Simulation summary

formula, space group, case, method, volume [Å³ per atom], experimental value
wurtzite ZnS, P6_3mc, uniaxially strained by -2.4% along [11-20], Stillinger-Weber (force field), 19.6, unstrained ZnS (P63mc): volume = 19.81 Å³/atom (diffraction)
YGaN2, P3m1, +1.2% biaxial strain in the (0001) plane, DFT (PBE), 15.4, -
Mo2 N3 W1, Cmc2_1, -, PET-OMAD-S (machine-learned potential), 9.8, -
Al4 Ir2 Ni1 Rh1, P4mm, -, DFT (PBE), 13.3, -
In2GaAs3, I-4m2, -, rSCAN, 26.5, -
S6 Sn1 Sr1 Ti2, P4/mmm, -, DFT (PBE), 21.6, -
Au1 Cu1 Ni4 Sn2, R-3m, (0001) plane strained biaxially by +4.5%, PET-OMat-S (machine-learned potential), 14.9, -
ordered Ta1.5Nb0.5CN, P3m1, -, PET-OMat-S (machine-learned potential), 13.8, -